Relaxed structures from a DFT study of interstitial Ti in Bi2Se3 (R-3m)

They can include metastable forms and reference structures, such as a clean host or a free molecule. Learned potentials proposed many of the starting structures, and made any amorphous part.

A periodic cell (Bi38Se57Ti, charge +4), relaxed in r2SCAN+rVV10:
96
Lattice="-4.1447 9.5717 -9.76 -14.5063 3.5894 0 -4.1447 11.9646 9.76" pbc="T T T"
Se -18.641 13.164 -9.727
Bi -6.196 8.385 -7.79
Bi -12.47 11.931 -7.81
Bi -8.263 11.94 -7.756
Bi -16.572 11.974 -7.793
Se -12.435 14.343 -6.294
Se -16.572 14.362 -6.251
Se -8.309 14.358 -6.268
Se -4.135 7.182 -6.24
Se -14.506 10.755 -6.234
Se -10.364 10.792 -6.223
Se -6.194 10.77 -6.23
Se -6.22 13.157 -3.553
Se -10.38 5.967 -3.514
Se -6.233 5.972 -3.548
Se -16.574 9.572 -3.528
Se -12.441 9.592 -3.524
Se -8.309 9.575 -3.541
Se -4.146 9.569 -3.541
Se -14.512 13.169 -3.548
Se -10.384 13.194 -3.523
Se -16.56 16.766 -3.542
Se -12.459 16.79 -3.472
Se -8.274 16.776 -3.476
Bi -8.311 4.768 -1.999
Bi -4.157 4.811 -2.022
Bi -10.38 8.364 -1.986
Bi -6.235 8.384 -2.016
Bi -16.587 11.947 -1.984
Bi -12.454 11.975 -1.993
Bi -8.309 11.968 -2.012
Bi -18.683 15.536 -2.001
Bi -14.564 15.545 -2.047
Bi -6.201 15.529 -1.995
Bi -10.357 15.586 -1.97
Bi -16.628 19.179 -1.975
Bi -12.434 4.788 -1.907
Bi -14.483 8.422 -1.929
Bi -12.558 19.066 -1.748
Bi -8.086 19.057 -1.743
Se -6.214 10.778 -0.074
Se -10.352 3.574 -0.006
Se -2.079 3.638 0.014
Se -12.44 7.192 -0.006
Se -8.299 7.176 -0.032
Se -4.141 7.186 -0.027
Se -14.526 10.797 -0.006
Se -10.38 10.779 -0.033
Se -16.577 14.368 -0.013
Se -8.292 14.374 -0.026
Se -18.643 17.947 -0.011
Se -10.398 17.939 0.031
Se -20.68 21.503 0.015
Se -16.563 21.525 0.002
Se -12.458 21.532 0.037
Se -6.213 3.64 0.052
Se -12.398 14.355 0.063
Se -14.58 17.897 0.082
Bi -8.433 9.497 1.691
Bi -4.07 9.515 1.666
Bi -6.231 13.297 1.692
Bi -6.233 5.785 1.824
Bi -10.543 13.248 1.814
Bi -10.387 5.961 1.913
Bi -12.485 9.573 1.915
Bi -16.444 16.819 1.905
Bi -14.491 5.987 1.964
Bi -16.572 9.604 1.98
Bi -14.537 13.159 1.953
Bi -12.395 16.798 2.028
Bi -8.294 16.77 1.971
Bi -18.598 20.333 1.989
Bi -14.471 20.403 2
Se -10.367 8.383 3.426
Se -14.51 8.392 3.512
Se -6.239 8.514 3.486
Se -8.182 11.891 3.492
Se -16.628 11.986 3.471
Se -12.451 11.987 3.475
Se -18.79 15.486 3.517
Se -10.359 15.538 3.511
Se -6.215 15.536 3.456
Se -14.524 15.569 3.516
Se -16.56 19.13 3.528
Se -12.421 19.179 3.549
Ti -6.239 10.761 4.283
Se -14.496 10.779 6.233
Se -12.41 14.345 6.249
Se -10.348 10.765 6.296
Se -16.581 14.333 6.314
Se -8.263 14.356 6.295
Se -18.671 17.962 6.314
Se -6.244 10.752 6.647
Bi -10.345 13.119 7.817
Bi -14.453 13.177 7.835
Bi -6.19 13.382 8.016

A periodic cell (Bi20Se30Ti, charge +2, atomic moments summing to 1.6 μB), relaxed in r2SCAN+rVV10:
51
Lattice="-10.3616 3.5894 0 -4.1447 -4.7858 -9.76 -6.217 -5.9823 9.76" pbc="T T T"
Bi -12.475 -2.511 -7.992
Bi -8.393 -2.252 -7.932
Se -6.074 -3.482 -6.782
Se -12.635 0.054 -6.774
Se -14.482 -3.613 -6.337
Se -10.369 -3.517 -6.345
Bi -4.161 -2.389 -5.042
Se -16.587 -4.776 -3.559
Se -12.446 -4.774 -3.574
Se -8.273 -4.808 -3.59
Se -10.366 -1.206 -3.557
Se -14.574 -1.238 -3.396
Se -6.172 -1.152 -3.345
Bi -18.712 -5.964 -2.042
Bi -10.391 -5.988 -2.045
Bi -6.319 -6.017 -1.979
Bi -14.53 -5.938 -2.039
Bi -8.334 -2.477 -1.977
Bi -12.379 -2.432 -2.003
Bi -10.265 1.123 -1.98
Bi -4.122 -2.37 -1.569
Se -12.347 -7.199 -0.057
Se -16.604 -7.136 -0.059
Se -10.342 -3.588 -0.114
Se -8.244 -0.028 -0.071
Se -10.374 -10.628 -0.038
Se -8.442 -7.219 -0.033
Se -14.555 -3.555 -0.027
Se -6.243 -3.606 0.005
Se -12.377 -0.04 -0.002
Se -4.138 0.031 0.004
Ti -10.388 -8.378 1.416
Bi -16.575 -4.656 1.81
Bi -12.541 -4.726 1.808
Bi -8.207 -4.735 1.847
Bi -2.021 -1.299 1.836
Bi -10.31 -1.255 1.929
Bi -14.472 -1.183 1.946
Bi -6.163 -1.172 1.957
Se -10.373 -6.166 2.99
Se -14.553 -5.904 3.403
Se -12.403 -2.418 3.446
Se -6.231 -5.931 3.452
Se -8.261 -2.417 3.47
Se -4.088 -2.357 3.47
Se -14.493 -3.606 6.225
Se -10.361 -3.557 6.226
Se -6.251 -3.601 6.172
Se -8.289 -7.198 6.423
Bi -12.408 -4.662 7.834
Bi -8.297 -4.681 7.817

A periodic cell (Bi38Se57Ti, charge +3, atomic moments summing to 0.9 μB), relaxed in r2SCAN+rVV10:
96
Lattice="-4.1447 9.5717 -9.76 -14.5063 3.5894 0 -4.1447 11.9646 9.76" pbc="T T T"
Bi -16.564 11.957 -7.824
Bi -12.443 11.971 -7.754
Bi -8.268 11.97 -7.752
Se -4.109 7.127 -6.282
Se -6.19 10.745 -6.253
Se -16.592 14.343 -6.299
Se -8.254 14.385 -6.259
Se -14.542 10.779 -6.244
Se -10.358 10.762 -6.24
Se -12.438 14.364 -6.245
Se -10.341 5.929 -3.477
Se -6.218 6.019 -3.453
Se -12.468 9.539 -3.502
Se -8.286 9.561 -3.516
Se -4.13 9.582 -3.462
Se -6.18 13.144 -3.515
Se -14.534 13.179 -3.509
Se -10.363 13.163 -3.519
Se -16.614 16.799 -3.478
Se -12.44 16.802 -3.5
Se -8.273 16.775 -3.522
Se -16.596 9.563 -3.446
Bi -10.36 8.355 -2.001
Bi -12.456 11.955 -2.009
Bi -8.279 11.954 -2.005
Bi -14.519 15.595 -1.991
Bi -10.359 15.576 -2.008
Bi -6.213 15.552 -2.003
Bi -12.399 4.76 -1.91
Bi -8.238 4.839 -1.901
Bi -4.157 4.863 -1.875
Bi -14.517 8.372 -1.9
Bi -6.208 8.422 -1.924
Bi -16.553 11.971 -1.923
Bi -18.664 15.556 -1.935
Bi -12.338 19.145 -1.884
Bi -8.264 19.126 -1.918
Bi -16.637 19.165 -1.915
Se -10.36 10.7 -0.096
Se -12.488 14.391 -0.094
Se -8.238 14.396 -0.088
Se -10.346 3.56 0.002
Se -2.098 3.575 -0.001
Se -4.158 7.138 -0.038
Se -12.42 7.213 0.036
Se -8.288 7.177 0
Se -14.48 10.776 0.001
Se -6.23 10.793 -0.004
Se -16.536 14.345 0.027
Se -14.492 17.945 0.021
Se -10.374 17.945 -0.022
Se -18.67 17.975 0
Se -20.701 21.505 -0.002
Se -6.219 3.653 0.094
Se -16.627 21.495 0.087
Se -12.38 21.499 0.093
Bi -10.375 13.16 1.49
Bi -10.37 5.931 1.92
Bi -14.531 5.972 1.923
Bi -12.418 9.494 1.878
Bi -8.339 9.511 1.896
Bi -16.566 9.569 1.9
Bi -4.178 9.593 1.91
Bi -14.569 13.203 1.882
Bi -6.207 13.196 1.889
Bi -12.528 16.745 1.881
Bi -8.231 16.727 1.913
Bi -16.602 16.762 1.917
Bi -6.219 5.998 2.002
Bi -18.654 20.336 2.003
Bi -14.508 20.314 2.008
Bi -10.349 20.295 1.991
Se -14.487 8.379 3.446
Se -16.583 11.982 3.434
Se -8.447 12.041 3.372
Se -12.245 12.074 3.409
Se -10.366 15.372 3.369
Se -18.681 15.549 3.448
Se -10.358 8.334 3.451
Se -6.237 8.424 3.476
Se -6.236 15.537 3.5
Se -14.539 15.562 3.456
Se -16.594 19.113 3.522
Se -12.427 19.088 3.499
Ti -10.351 13.159 4.882
Se -14.486 10.78 6.258
Se -6.181 10.756 6.302
Se -8.478 14.245 6.348
Se -16.548 14.356 6.31
Se -18.645 17.924 6.326
Se -10.354 10.949 6.387
Se -12.276 14.278 6.384
Bi -14.515 13.121 7.867
Bi -6.151 13.113 7.878
Bi -10.352 13.158 8.271
Se -4.187 11.972 9.733

A periodic cell (Bi20Se30Ti, charge +3, atomic moments summing to 0.9 μB), relaxed in r2SCAN+rVV10:
51
Lattice="-10.3616 3.5894 0 -4.1447 -4.7858 -9.76 -6.217 -5.9823 9.76" pbc="T T T"
Bi -12.368 -2.348 -7.923
Bi -8.284 -2.384 -7.818
Se -6.223 -3.635 -6.326
Se -10.404 -3.547 -6.311
Se -12.429 -0.025 -6.291
Se -8.313 -4.815 -3.554
Se -14.538 -1.161 -3.556
Se -10.427 -1.221 -3.63
Se -6.248 -1.187 -3.593
Se -12.496 -4.822 -3.37
Se -16.548 -4.754 -3.343
Bi -8.387 -2.383 -2.071
Bi -4.203 -2.343 -2.073
Bi -10.42 1.184 -2.084
Bi -18.716 -6.082 -1.978
Bi -10.297 -6.066 -2.003
Bi -12.473 -2.305 -1.987
Bi -6.208 -5.855 -1.938
Bi -14.503 -5.963 -1.574
Se -8.292 -7.202 -0.092
Se -6.28 -3.551 -0.08
Se -10.393 -3.442 -0.068
Se -12.341 -0.047 -0.069
Se -8.453 -0.031 -0.072
Se -16.631 -7.197 -0.003
Se -12.407 -7.227 -0.011
Se -14.527 -3.561 -0.003
Se -4.22 0.038 -0.043
Ti -10.414 -1.21 1.333
Bi -12.415 -4.904 1.829
Bi -8.376 -4.912 1.765
Bi -14.674 -1.053 1.815
Bi -6.235 -1.057 1.787
Bi -2.219 -1.149 1.8
Bi -10.335 -8.446 1.923
Bi -16.562 -4.772 1.947
Se -12.32 -2.282 2.914
Se -8.542 -2.317 2.929
Se -10.398 0.986 2.945
Se -10.365 -6.018 3.424
Se -6.265 -5.906 3.406
Se -4.222 -2.311 3.398
Se -14.487 -5.944 3.465
Bi -10.456 -1.203 4.689
Se -14.517 -3.609 6.141
Se -8.331 -7.154 6.156
Se -6.235 -3.608 6.189
Se -10.43 -3.613 6.346
Bi -12.555 -4.813 7.735
Bi -8.244 -4.832 7.749
Se -6.216 -5.988 9.627

A periodic cell (Bi38Se57Ti, charge +3, atomic moments summing to 0.9 μB), relaxed in r2SCAN+rVV10:
96
Lattice="-4.1447 9.5717 -9.76 -14.5063 3.5894 0 -4.1447 11.9646 9.76" pbc="T T T"
Bi -16.727 12.001 -7.938
Bi -12.345 11.995 -7.91
Bi -6.265 8.402 -7.808
Bi -8.295 11.976 -7.724
Se -14.529 10.566 -6.753
Se -4.185 7.196 -6.318
Se -10.398 10.758 -6.277
Se -16.576 14.297 -6.269
Se -12.416 14.296 -6.267
Se -6.24 10.759 -6.211
Se -8.314 14.366 -6.21
Bi -14.519 8.4 -4.972
Se -6.205 5.989 -3.461
Se -6.245 13.149 -3.469
Se -16.593 16.737 -3.492
Se -12.444 16.76 -3.471
Se -8.322 16.779 -3.474
Se -10.362 6.005 -3.433
Se -8.287 9.556 -3.425
Se -4.135 9.597 -3.435
Se -14.508 13.166 -3.433
Se -10.382 13.168 -3.436
Se -16.57 9.586 -3.281
Se -12.444 9.568 -3.25
Bi -18.668 15.573 -1.964
Bi -6.236 15.571 -1.958
Bi -16.609 19.139 -1.981
Bi -8.313 19.176 -1.959
Bi -8.294 4.789 -1.93
Bi -4.211 4.758 -1.867
Bi -6.198 8.353 -1.901
Bi -8.301 11.97 -1.893
Bi -14.498 15.593 -1.925
Bi -10.355 15.569 -1.911
Bi -12.477 19.141 -1.947
Bi -12.348 4.772 -1.848
Bi -10.268 8.359 -1.821
Bi -16.551 12.058 -1.847
Bi -12.428 12.072 -1.83
Bi -14.478 8.393 -1.446
Se -0.045 0.025 0.013
Se -10.362 3.601 -0.009
Se -6.207 3.582 0.013
Se -4.143 7.146 0.032
Se -8.281 7.159 0.029
Se -6.216 10.758 0.014
Se -16.581 14.352 0.02
Se -12.457 14.377 0.027
Se -8.309 14.371 -0.008
Se -14.522 17.967 -0.023
Se -10.396 17.984 0.005
Se -18.674 18.11 0.024
Se -20.616 21.465 0.021
Se -16.735 21.467 0.012
Se -12.466 21.568 0.002
Se -2.108 3.569 0.09
Se -12.406 7.16 0.113
Se -14.512 10.819 0.117
Se -10.369 10.77 0.051
Ti -18.69 20.343 1.438
Bi -6.23 13.04 1.837
Bi -16.644 16.651 1.836
Bi -8.427 16.814 1.829
Bi -14.46 20.406 1.826
Bi -8.317 9.555 1.947
Bi -10.365 13.18 1.93
Bi -12.496 16.788 1.933
Bi -10.341 5.94 2.006
Bi -14.52 5.98 2.024
Bi -6.203 5.99 1.969
Bi -4.163 9.519 1.952
Bi -16.592 9.581 2.024
Bi -12.409 9.587 2.035
Bi -14.501 13.193 2.035
Se -6.07 15.666 3.047
Se -16.796 19.249 3.018
Se -18.665 15.535 3.444
Se -10.38 15.601 3.448
Se -14.504 8.377 3.541
Se -10.335 8.353 3.529
Se -6.226 8.364 3.501
Se -16.588 11.981 3.533
Se -12.411 12.002 3.534
Se -8.273 11.971 3.455
Se -14.563 15.622 3.488
Se -12.502 19.175 3.466
Se -14.535 10.773 6.242
Se -8.329 14.353 6.249
Se -10.375 10.774 6.253
Se -6.221 10.786 6.298
Se -16.604 14.4 6.291
Se -12.454 14.377 6.258
Se -18.67 17.98 6.473
Bi -14.533 13.159 7.785
Bi -10.406 13.162 7.774
Bi -6.313 13.155 7.864

A periodic cell (Bi20Se30Ti, charge +3, atomic moments summing to 0.8 μB), relaxed in r2SCAN+rVV10 with forces of up to 0.13 eV/Å left:
51
Lattice="-10.3616 3.5894 0 -4.1447 -4.7858 -9.76 -6.217 -5.9823 9.76" pbc="T T T"
Bi -8.283 -2.516 -7.953
Bi -12.42 -2.36 -7.818
Se -10.338 -3.554 -6.283
Se -6.24 -3.541 -6.254
Se -12.442 0.086 -6.285
Se -14.49 -3.54 -6.225
Ti -8.311 0.055 -4.26
Se -16.63 -4.755 -3.516
Se -12.509 -4.757 -3.546
Se -8.309 -4.713 -3.515
Se -14.488 -1.186 -3.522
Se -10.271 -1.126 -3.5
Se -6.307 -1.122 -3.515
Bi -14.559 -5.967 -1.972
Bi -10.438 -5.917 -2.035
Bi -6.253 -5.925 -2.017
Bi -18.683 -5.767 -1.866
Bi -12.593 -2.479 -1.881
Bi -4.011 -2.46 -1.895
Bi -8.236 -2.443 -1.779
Bi -10.421 1.296 -1.737
Se -8.348 -7.143 -0.093
Se -14.459 -3.514 -0.081
Se -10.383 -10.725 0.01
Se -16.6 -7.127 -0.021
Se -12.438 -7.133 -0.032
Se -6.21 -3.577 0.001
Se -10.354 -3.536 -0.009
Se -4.147 -0.012 0
Se -12.505 0.054 -0.047
Se -8.305 0.034 0.051
Bi -16.79 -4.673 1.848
Bi -12.287 -4.689 1.808
Bi -10.444 -8.319 1.942
Bi -8.279 -4.701 1.989
Bi -14.508 -1.192 2.019
Bi -6.208 -1.182 1.976
Bi -2.05 -1.184 2.027
Bi -10.327 -1.149 2.012
Se -14.553 -5.914 3.119
Se -10.366 -5.921 3.488
Se -6.248 -5.947 3.511
Se -12.425 -2.371 3.502
Se -4.144 -2.369 3.534
Se -8.306 -2.355 3.551
Se -6.237 -3.547 6.234
Se -8.265 -7.175 6.306
Se -14.52 -3.624 6.277
Se -10.409 -3.587 6.282
Bi -8.286 -4.724 7.798
Bi -12.352 -4.721 8.005

A periodic cell (Bi20Se30Ti, charge +4), relaxed in HSE06:
51
Lattice="-10.3616 3.5894 0 -4.1447 -4.7858 -9.76 -6.217 -5.9823 9.76" pbc="T T T"
Bi -12.5 -2.46 -7.881
Bi -8.406 -2.283 -7.873
Se -5.983 -3.419 -6.365
Se -14.463 -3.637 -6.28
Se -10.387 -3.52 -6.322
Se -12.634 0.171 -6.344
Ti -4.143 -2.388 -4.9
Se -8.322 -4.753 -3.525
Se -16.633 -4.741 -3.532
Se -12.439 -4.719 -3.505
Se -10.297 -1.246 -3.463
Se -14.474 -0.939 -3.45
Se -6.011 -1.327 -3.433
Bi -18.705 -5.964 -2.015
Bi -10.42 -5.981 -2.008
Bi -14.556 -5.889 -2.012
Bi -6.333 -5.946 -2.03
Bi -8.297 -2.481 -1.897
Bi -12.304 -2.39 -1.933
Bi -10.249 1.125 -1.914
Bi -4.135 -2.363 -1.527
Se -12.49 -7.166 -0.138
Se -8.202 -7.096 -0.127
Se -10.368 -3.564 -0.119
Se -16.537 -7.206 -0.022
Se -8.322 0.069 0.003
Se -14.496 -3.577 0.099
Se -6.296 -3.632 0.106
Se -12.37 0.03 0.117
Se -4.116 0.083 0.062
Bi -10.36 -8.359 1.499
Bi -12.546 -4.752 1.914
Bi -16.558 -4.658 1.871
Bi -1.988 -1.262 1.948
Bi -8.168 -4.789 2.007
Bi -10.307 -1.254 1.988
Bi -14.433 -1.159 1.986
Bi -6.156 -1.175 1.99
Se -10.388 -6.201 3.432
Se -14.564 -5.893 3.436
Se -6.171 -5.974 3.5
Se -12.42 -2.421 3.486
Se -8.225 -2.4 3.507
Se -4.097 -2.329 3.501
Se -6.258 -3.616 6.237
Se -8.514 -7.308 6.344
Se -14.478 -3.619 6.301
Se -10.398 -3.505 6.255
Bi -8.371 -4.691 7.786
Bi -12.358 -4.685 7.857
Se -16.6 -2.435 9.674

A periodic cell (Bi20Se30Ti, charge +2, net moment 2 μB), relaxed in HSE06:
51
Lattice="-10.3616 3.5894 0 -4.1447 -4.7858 -9.76 -6.217 -5.9823 9.76" pbc="T T T"
Bi -12.473 -2.413 -7.863
Bi -8.358 -2.298 -7.869
Se -6.107 -3.508 -6.399
Se -12.514 0.095 -6.383
Se -14.476 -3.601 -6.303
Se -10.366 -3.532 -6.325
Ti -4.144 -2.382 -4.894
Se -8.311 -4.764 -3.485
Se -16.611 -4.744 -3.5
Se -12.438 -4.74 -3.483
Se -10.309 -1.24 -3.453
Se -6.131 -1.25 -3.398
Se -14.476 -1.074 -3.421
Bi -18.682 -5.967 -1.998
Bi -10.4 -5.964 -1.973
Bi -14.541 -5.909 -1.981
Bi -6.283 -5.934 -1.978
Bi -12.348 -2.381 -1.932
Bi -8.282 -2.44 -1.886
Bi -10.287 1.148 -1.916
Bi -4.125 -2.375 -1.646
Se -12.475 -7.149 -0.091
Se -8.238 -7.116 -0.096
Se -10.372 -3.577 -0.054
Se -16.552 -7.18 -0.013
Se -14.491 -3.565 0.035
Se -8.306 0.036 -0.011
Se -4.134 0.064 0.046
Se -6.261 -3.615 0.071
Se -12.385 0.01 0.069
Bi -10.378 -8.356 1.623
Bi -12.508 -4.763 1.908
Bi -16.571 -4.702 1.863
Bi -14.462 -1.171 1.949
Bi -2.01 -1.235 1.916
Bi -8.213 -4.791 1.957
Bi -10.319 -1.232 1.958
Bi -6.181 -1.176 1.971
Se -10.377 -6.068 3.398
Se -14.551 -5.901 3.433
Se -6.19 -5.97 3.46
Se -12.424 -2.398 3.457
Se -8.249 -2.395 3.48
Se -4.108 -2.342 3.467
Se -14.495 -3.611 6.298
Se -6.245 -3.599 6.271
Se -10.383 -3.541 6.282
Se -8.393 -7.225 6.374
Bi -12.391 -4.725 7.843
Bi -8.343 -4.711 7.82
Se -16.582 -2.419 9.689

A periodic cell (Bi20Se30Ti, charge +3, net moment 1 μB), relaxed in HSE06:
51
Lattice="-10.3616 3.5894 0 -4.1447 -4.7858 -9.76 -6.217 -5.9823 9.76" pbc="T T T"
Bi -12.486 -2.437 -7.865
Bi -8.379 -2.282 -7.873
Se -6.017 -3.442 -6.391
Se -12.587 0.14 -6.409
Se -14.464 -3.623 -6.285
Se -10.374 -3.519 -6.321
Ti -4.133 -2.374 -4.89
Se -8.317 -4.75 -3.509
Se -16.63 -4.738 -3.529
Se -12.445 -4.722 -3.509
Se -10.298 -1.245 -3.46
Se -6.049 -1.297 -3.379
Se -14.456 -1 -3.411
Bi -18.693 -5.964 -2.015
Bi -10.413 -5.958 -2
Bi -14.552 -5.888 -2.003
Bi -6.302 -5.933 -2.015
Bi -8.3 -2.468 -1.872
Bi -12.329 -2.384 -1.945
Bi -10.261 1.126 -1.913
Bi -4.137 -2.376 -1.537
Se -12.497 -7.15 -0.131
Se -8.213 -7.096 -0.124
Se -10.359 -3.58 -0.078
Se -16.542 -7.186 -0.012
Se -8.314 0.047 -0.012
Se -14.496 -3.558 0.053
Se -6.28 -3.631 0.097
Se -12.36 0.01 0.109
Se -4.122 0.081 0.065
Bi -10.364 -8.356 1.515
Bi -16.554 -4.671 1.849
Bi -12.531 -4.755 1.916
Bi -1.985 -1.246 1.936
Bi -8.199 -4.798 1.997
Bi -10.305 -1.25 1.98
Bi -14.45 -1.181 1.977
Bi -6.169 -1.179 1.992
Se -10.398 -6.135 3.388
Se -14.558 -5.894 3.435
Se -6.181 -5.98 3.487
Se -12.413 -2.415 3.482
Se -8.232 -2.404 3.509
Se -4.098 -2.335 3.482
Se -14.483 -3.619 6.295
Se -6.254 -3.608 6.255
Se -10.393 -3.517 6.263
Se -8.475 -7.284 6.371
Bi -12.373 -4.707 7.84
Bi -8.365 -4.699 7.799
Se -16.593 -2.433 9.673

A periodic cell (Bi20Se30Ti, charge +4), relaxed in DD-RSH-CAM:
51
Lattice="-10.3616 3.5894 0 -4.1447 -4.7858 -9.76 -6.217 -5.9823 9.76" pbc="T T T"
Bi -12.501 -2.453 -7.874
Bi -8.39 -2.273 -7.86
Se -5.988 -3.414 -6.351
Se -14.461 -3.636 -6.266
Se -10.38 -3.516 -6.317
Se -12.636 0.174 -6.336
Ti -4.143 -2.387 -4.903
Se -8.327 -4.758 -3.53
Se -16.635 -4.738 -3.546
Se -12.443 -4.721 -3.525
Se -10.302 -1.251 -3.465
Se -14.464 -0.938 -3.463
Se -6.007 -1.326 -3.446
Bi -18.702 -5.968 -2.023
Bi -10.427 -5.978 -2.018
Bi -14.553 -5.887 -2.021
Bi -6.319 -5.937 -2.034
Bi -8.29 -2.474 -1.902
Bi -12.316 -2.394 -1.937
Bi -10.257 1.126 -1.928
Bi -4.14 -2.367 -1.511
Se -12.491 -7.159 -0.137
Se -8.206 -7.097 -0.128
Se -10.366 -3.567 -0.114
Se -16.539 -7.202 -0.022
Se -8.32 0.063 0.003
Se -14.496 -3.573 0.092
Se -6.299 -3.631 0.108
Se -12.367 0.022 0.118
Se -4.117 0.088 0.07
Bi -10.364 -8.359 1.481
Bi -12.54 -4.755 1.914
Bi -16.557 -4.665 1.876
Bi -8.177 -4.793 2.016
Bi -10.303 -1.256 2
Bi -1.982 -1.254 1.96
Bi -14.437 -1.165 1.995
Bi -6.164 -1.178 1.997
Se -10.394 -6.203 3.44
Se -6.171 -5.974 3.511
Se -14.56 -5.886 3.451
Se -12.417 -2.42 3.498
Se -8.223 -2.403 3.526
Se -4.093 -2.327 3.513
Se -6.258 -3.617 6.222
Se -10.402 -3.507 6.244
Se -8.512 -7.313 6.333
Se -14.482 -3.623 6.287
Bi -12.364 -4.693 7.848
Bi -8.371 -4.694 7.777
Se -16.599 -2.439 9.667

A periodic cell (Bi20Se30Ti, charge +2, net moment 2 μB), relaxed in DD-RSH-CAM:
51
Lattice="-10.3616 3.5894 0 -4.1447 -4.7858 -9.76 -6.217 -5.9823 9.76" pbc="T T T"
Bi -12.471 -2.417 -7.865
Bi -8.367 -2.302 -7.863
Se -6.123 -3.506 -6.399
Se -12.508 0.088 -6.383
Se -14.475 -3.601 -6.282
Se -10.369 -3.531 -6.298
Ti -4.141 -2.378 -4.893
Se -8.301 -4.763 -3.51
Se -16.62 -4.745 -3.53
Se -12.442 -4.746 -3.512
Se -10.319 -1.235 -3.481
Se -6.135 -1.249 -3.399
Se -14.482 -1.089 -3.409
Bi -18.681 -5.964 -2.001
Bi -10.395 -5.959 -1.984
Bi -14.551 -5.904 -1.994
Bi -6.282 -5.946 -1.979
Bi -12.346 -2.393 -1.931
Bi -8.294 -2.439 -1.894
Bi -10.279 1.144 -1.922
Bi -4.113 -2.371 -1.629
Se -12.488 -7.138 -0.092
Se -8.243 -7.121 -0.092
Se -16.558 -7.17 -0.015
Se -14.496 -3.561 0.027
Se -10.366 -3.581 -0.048
Se -8.303 0.028 -0.008
Se -6.256 -3.61 0.067
Se -12.373 -0.003 0.071
Se -4.132 0.07 0.051
Bi -10.384 -8.358 1.607
Bi -16.565 -4.698 1.87
Bi -12.511 -4.747 1.907
Bi -2.01 -1.23 1.924
Bi -8.217 -4.789 1.957
Bi -14.461 -1.181 1.962
Bi -10.311 -1.236 1.971
Bi -6.18 -1.171 1.976
Se -10.38 -6.052 3.388
Se -6.196 -5.966 3.488
Se -14.543 -5.907 3.455
Se -12.416 -2.393 3.491
Se -8.239 -2.398 3.503
Se -4.109 -2.344 3.484
Se -14.493 -3.607 6.277
Se -6.247 -3.601 6.253
Se -10.387 -3.539 6.259
Se -8.373 -7.224 6.374
Bi -12.391 -4.723 7.844
Bi -8.346 -4.716 7.812
Se -16.583 -2.425 9.684

A periodic cell (Bi20Se30Ti, charge +3, net moment 1 μB), relaxed in DD-RSH-CAM:
51
Lattice="-10.3616 3.5894 0 -4.1447 -4.7858 -9.76 -6.217 -5.9823 9.76" pbc="T T T"
Bi -12.484 -2.439 -7.865
Bi -8.379 -2.281 -7.871
Se -6.022 -3.444 -6.389
Se -12.582 0.133 -6.408
Se -14.464 -3.622 -6.272
Se -10.373 -3.518 -6.306
Ti -4.133 -2.374 -4.89
Se -8.318 -4.752 -3.522
Se -16.631 -4.739 -3.545
Se -12.445 -4.725 -3.524
Se -10.298 -1.244 -3.473
Se -6.055 -1.291 -3.379
Se -14.455 -1.01 -3.413
Bi -18.693 -5.965 -2.02
Bi -10.412 -5.96 -2.004
Bi -14.552 -5.888 -2.008
Bi -6.302 -5.935 -2.018
Bi -8.302 -2.467 -1.874
Bi -12.328 -2.387 -1.946
Bi -10.26 1.125 -1.915
Bi -4.138 -2.377 -1.533
Se -12.499 -7.146 -0.131
Se -8.213 -7.097 -0.124
Se -10.36 -3.583 -0.077
Se -16.546 -7.181 -0.013
Se -8.31 0.042 -0.011
Se -14.496 -3.555 0.052
Se -6.28 -3.63 0.097
Se -12.358 0.005 0.109
Se -4.122 0.083 0.066
Bi -10.364 -8.356 1.511
Bi -12.533 -4.752 1.917
Bi -16.552 -4.672 1.852
Bi -1.987 -1.247 1.938
Bi -8.199 -4.796 2
Bi -10.305 -1.25 1.985
Bi -14.45 -1.179 1.981
Bi -6.169 -1.178 1.997
Se -10.399 -6.126 3.39
Se -14.558 -5.895 3.447
Se -6.18 -5.978 3.5
Se -12.413 -2.413 3.498
Se -8.231 -2.403 3.525
Se -4.097 -2.333 3.499
Se -6.255 -3.61 6.237
Se -10.393 -3.518 6.249
Se -14.484 -3.621 6.28
Se -8.47 -7.282 6.369
Bi -12.374 -4.704 7.84
Bi -8.363 -4.697 7.798
Se -16.593 -2.436 9.673
